[DFT (r2SCAN)] tr3-calcium disilicide (10-11) surface, 9.7 Å film: calculated band gap = 0.00 eV [observed: bulk CaSi2 (3-layer polytype, R-3m): band gap = 0 eV (metallic, no gap)]